Computed values

r2SCAN+D3 gives InZrSe2S in P-3m1 a volume of 25.9 Å³/atom.
Boltzmann transport at a constant relaxation time (r2SCAN's bands fitted to HSE06's, with spin-orbit coupling) gives Cu₃HgZn₂GaSiTe₈ in P222, No. 16 (temperature: 600, bands: hse06, doping: 19) a Seebeck coefficient with 10¹⁹ electrons per cm³ at 600 K from the bands alone of -195 μV/K, a conductivity mass with 10¹⁹ electrons per cm³ at 600 K of 0.22 mₑ, a complexity factor with 10¹⁹ electrons per cm³ at 600 K of 0.9, a peak power factor with electrons at 600 K for 10 fs of 6.2 μW/(cm K²), a peak power factor with electrons at 600 K for 10 fs along the best axis of 6.6 μW/(cm K²) and a ratio of the best axis's peak power factor with electrons at 600 K to the worst axis's at that doping of 1.1.
r2SCAN, for the best-conducting or the mean polarisation predicts that calcium titanium nitride (CaTi₄N₅) in R3̄m, No. 166 (remark: above a zero of ε1 at 2.00 eV that is too damped to count) has an energy of the lowest plasmon for the best-conducting or the mean polarisation of 12.37 eV.
DFT-r2SCAN gives Sr₂SiB₂O₇ in P4̄2₁m, No. 113 a shear modulus of 85 GPa and a Young's modulus of 213 GPa.
DFT-r2SCAN gives the (101) surface of magnesium cobalt oxide (MgCo₂O₄) in Pnma, No. 62 (treated as non-magnetic) a surface energy of 2.62 J/m2.
r2SCAN+rVV10 predicts that zinc beryllium selenide (ZnBe₃Se₄) in P4̄3m, No. 215 (temperature: 300) has a lattice thermal conductivity along c at 300 K by the Boltzmann equation in r2SCAN of 29.43 W/(m K).
r2SCAN+rVV10 predicts that CuInSn2S4 in P21 has a volume of 24.5 Å³/atom.
r2SCAN+rVV10 gives an ordered Cd₀.₅Zn₀.₅Br₂(101) slab in I4₁cd, No. 110 (remark: may be polar) a surface energy of 0.37 J/m2.
DFT-r2SCAN predicts that intermetallic Au₄Be₃ in I4/mmm, No. 139 has a phonon-limited resistivity at 300 K along the best direction in r2SCAN of 10.21 μΩ cm, a ratio of the highest to the lowest resistivity by direction in r2SCAN of 1.19, a phonon-limited resistivity at 77 K by Ziman's formula in r2SCAN of 2.02 μΩ cm, a rise of the phonon-limited resistivity with temperature at 300 K in r2SCAN of 0.364 % per K, a Drude lifetime of the electrons at 300 K in r2SCAN of 6.5 fs and a plasma energy in r2SCAN of 8.35 eV.
DFT-HSE06 gives r-BN in R3m a calculated least direct gap of 6.11 eV. When BN (hexagonal (h-BN), P63/mmc) is measured, the smallest direct gap is 6.45 eV (film, doped, 300 K, photocurrent excitation spectroscopy).
Boltzmann equation in PET-MAD, on a structure that the potential relaxed and DFT didn't predicts that cesium zinc gold telluride (CsZnAuTe₂) in Cmme, No. 67 (temperature: 300) has a share of the lattice thermal conductivity that is tunnelling between modes at 300 K by the Boltzmann equation in a learned potential of 16.40 %, a share of the heat-carrying phonons' scattering that is by four-phonon collisions at 300 K by the Boltzmann equation in a learned potential of 23.3 %, a free path beyond which half of the heat is carried at 300 K by the Boltzmann equation in a learned potential of 7.8 nm, a lattice thermal conductivity along a at 300 K by the Boltzmann equation in a learned potential of 0.51 W/(m K), a lattice thermal conductivity along b at 300 K by the Boltzmann equation in a learned potential of 0.25 W/(m K) and a lattice thermal conductivity along c at 300 K by the Boltzmann equation in a learned potential of 0.56 W/(m K).
Boltzmann equation in r2SCAN gives ScSbO₄ in P2₁/c, No. 14 a share of the lattice thermal conductivity that is tunnelling between modes at 300 K by the Boltzmann equation in r2SCAN of 2.00 %, a ratio of the best direction's lattice thermal conductivity to the worst's at 300 K by the Boltzmann equation in r2SCAN of 1.20, a lattice thermal conductivity in its worst direction at 300 K by the Boltzmann equation in r2SCAN of 19.92 W/(m K), a mean width of the phonons, as a share of their frequency, at 300 K by the Boltzmann equation in r2SCAN of 1.10 % and a mean lattice thermal conductivity at 300 K by the Boltzmann equation in r2SCAN of 21.30 W/(m K).
DFT-HSE06 predicts that ordered Ga₀.₇₅Al₀.₂₅Sb in P4̄3m, No. 215 has a calculated band gap of 1.06 eV.
DFT-r2SCAN predicts that the (133) surface of KVCl6 in C2/c has a surface energy of 0.08 J/m2.
r2SCAN+rVV10 gives the (031) surface of zinc bismuth antimonide (Zn₄BiSb₇) in P2₁, No. 4 (remark: may be polar) a surface energy of 0.56 J/m2.
DFT-r2SCAN predicts that sodium lithium niobium oxide (Na₂Li₂NbO₄) in I4/mmm, No. 139 (remark: the magnetic order is undecided) has a net magnetic moment of 0.08 μB/atom.
r2SCAN+rVV10 gives the (01-15) surface of Ag2MgTe2 in R-3m an ionization energy of 4.57 eV.
DFT-r2SCAN gives Hf5Ge3C in P63/mcm a net magnetic moment of 0.00 μB/atom.
r2SCAN+rVV10 gives ZrTeSe₂ in P2₁/m, No. 11 a formation energy of -1.13 eV/atom.
DFT-PBEsol predicts that hafnium beryllium silicide (HfBeSi) in P6₃/mmc, No. 194 has a density of 8.65 g/cm³, an energy above competing phases of -79 meV/atom and a states at Fermi level of 0.13 per eV per atom.
DFT-r2SCAN gives cobalt gallium phosphide (Co₆GaP₂) in P6̄2m, No. 189 a calculated band gap of 0.00 eV.
phonons alone in r2SCAN, at 300 K predicts that zirconium beryllium boride (Zr₄BeB₇) in P6̄m2, No. 187 (spin-orbit: if heavy) has a phonon-limited resistivity at 300 K of 7.59 μΩ cm and a mean free path of electrons at 300 K in r2SCAN, with any correction for spin-orbit coupling of 22.4 nm.
strained cells' levels (r2SCAN, without spin-orbit coupling) gives indium oxide (InO) in I4/mmm, No. 139 (temperature: 900, bands: hse06, carriers: electrons, doping: 19) an electrons' deformation potential of 6.7 eV.
Boltzmann equation in r2SCAN gives ordered Sn₀.₂₅Ge₀.₇₅O₂ in Cmmm, No. 65 (temperature: 300) a mean lattice thermal conductivity at 300 K by the Boltzmann equation in r2SCAN of 28.13 W/(m K), a lattice thermal conductivity in r2SCAN at 300 K in the worst direction of 23.4 W/(m K), a ratio of the best direction's lattice thermal conductivity to the worst's at 300 K by the Boltzmann equation in r2SCAN of 1.50, a mean width of the phonons, as a share of their frequency, at 300 K by the Boltzmann equation in r2SCAN of 0.97 % and a share of the lattice thermal conductivity that is tunnelling between modes at 300 K by the Boltzmann equation in r2SCAN of 1.52 %.